Calculated properties

Q: What does DFT-PBE give for GeNi2Ru2Si (space group P3m1, No. 156) (fixed Co2Ni2SiGe cell)?
A: The average nearest-neighbor distance ⟨d_NN⟩ is 2.367 Å and the average distance from the Ru site to its first coordination shell is 2.581 Å.

Q: What does DFT-r2SCAN give for Br5Mg4P (space group P-62m, No. 189) (remark: without LO-TO splitting)?
A: The maximum zone-center phonon frequency (no LO-TO splitting) is 386 cm^-1.

Q: What does DFT-PBE give for cubic perovskite lead(II) titanate?
A: The V/N is 12.4 Å^3/atom.
Experimentally, PbTiO3 (P4mm) has a volume of 12.67 Å³/atom (158 K, diffraction).

Q: What does DFT-PBE give for CoLaO2S (space group Pmm2, No. 25)?
A: The formation energy from the elements is -1.77 eV per atom.